cesium cobalt trichloride [P6₃/mmc], (0001) in-plane biaxial strain of +0.75% by PBEsol => volume 26 Å³ per atom [lab value: unstrained CsCoCl3 (P63/mmc): volume = 27.09 Å³/atom (diffraction)]
ordered GaP₀.₄As₀.₂Sb₀.₄ [R3m] by r²SCAN => volume 24 Å³ per atom